Computed values

formula  space group  case  lab value  functional  remark  result
Ca2 Mg1 O7 Si2  P-421m  -  a = 7.843, c = 5.01 Å (melilite, 298 K, X-ray diffraction)  revPBE  -  length of lattice vector a 7.969 Å; c lattice constant 5.113 Å
Eu1 Mg2 Sb2  P-3m1  -  saturation moment per atom 1.4 μB (trigonal CaAl2Si2-type, single crystal, in a saturating field, 1.8 K, isothermal magnetization up to 5.5 T)  r2SCAN0  in its own antiferromagnetic order  net spin moment 0.00 Bohr magnetons per atom
B1 GdN  -  -  a = 4.99 Å (NaCl type)  AM05  -  length of lattice vector a 4.926 Å
alpha-GeTe  -  -  formation enthalpy -33.5 kJ/mol  BEEF-vdW  -  ΔE_f -0.10 eV/atom
γ′-Fe4N  Pm-3m  -  formation enthalpy -0.0217 eV/atom (298 K)  LDA  -  ΔE_f -0.09 eV/atom
rock-salt CsF  Fm-3m  -  a = 6.01 Å (cF8)  PBE  -  length of lattice vector a 6.119 Å
rock-salt GdAs  -  -  -  r2SCAN0  in its own antiferromagnetic order  net spin moment 0.00 Bohr magnetons per atom
L12 HfRh3  -  -  -  PBE0  -  ΔE_f -0.94 eV/atom
Ag2 K1 S4 Sb1  I-42m  -  a = 6.886, c = 8.438 Å (diffraction)  r2SCAN  -  length of lattice vector a 6.854 Å; c lattice constant 8.649 Å
Na2Ti2As2O  I4/mmm  -  -  revPBE  -  longitudinal sound speed 5.21 km/s; transverse speed of sound 3.06 km/s; Debye temperature 370 K
Ni3 O6 Te1  R3  -  optical gap 2.6 eV (roughly, the onset of strong interband transitions, at 4.2 and 300 K, from optical transmittance, on a single crystal)  HSE06  -  calculated direct gap E_g^dir 3.60 eV
reedmergnerite (NaSi3BO8)  -  -  -  AM05  -  calculated direct gap E_g^dir 5.33 eV
C15 TaCo2  -  -  -  MS2  -  Co spin moment 0.99 μ_B
chalcopyrite CdSnAs2  -  -  formation enthalpy -60.7 kJ/mol, or -0.157 eV/atom  r2SCAN+rVV10, corrected for spin-orbit coupling  -  ΔE_f -0.18 eV/atom
orthorhombic ZnGeN2  Pna21  -  a = 5.467, b = 6.446, c = 5.191 Å (powder XRD, on the paper's own axes)  vdW-DF-cx  -  length of lattice vector a 5.453 Å; lattice constant b 6.424 Å; c lattice constant 5.200 Å
α-CsCl  Pm-3m  -  bulk modulus 17.1 GPa (isothermal, static compression)  r2SCAN  -  bulk modulus B 18 GPa
OsGe2  C2/m  on the r2SCAN structure  -  RPA  -  cohesive energy (E_c) 5.54 eV/atom
Cl4 Cu1 Rb2  Cmce  -  -  vdW-DF3-opt2  -  shear modulus (isotropic average) 8.44 GPa; polycrystalline Young's modulus E 22.0 GPa; Poisson coefficient ν in the isotropic approximation 0.301; elastic stiffness coefficient c11 47.3 GPa; elastic stiffness coefficient c12 13.9 GPa; elastic stiffness coefficient c13 13.7 GPa
cubic Nb3Sn  -  -  volume 18.42 Å³/atom (diffraction)  vdW-DF3-opt2  -  V/N 18.4 Å^3/atom
zircon DyVO4  -  -  volume 13.34 Å³/atom (diffraction)  r2SCAN  -  V/N 13.2 Å^3/atom
anatase TiO2  -  -  volume 11.17 Å³/atom (diffraction)  optB86b-vdW  -  V/N 11.4 Å^3/atom
Sr4V2O4(Se2O5)(SeO3)4  Fdd2  -  a = 12.158, b = 25.161, c = 12.859 Å (296 K, diffraction, on the paper's own axes)  revTPSS  -  length of lattice vector a 12.158 Å; lattice constant b 25.678 Å; c lattice constant 13.043 Å
CsTa3O6(SeO3)2  P-3m1  -  -  optB86b-vdW  -  ΔE_f -2.27 eV/atom
cementite (Fe3C)  -  -  formation enthalpy 0.0542 eV/atom (298 K)  PET-OMat (a learned potential that was trained on PBE), at its own relaxed structure and not DFT's  -  ΔE_f 0.05 eV/atom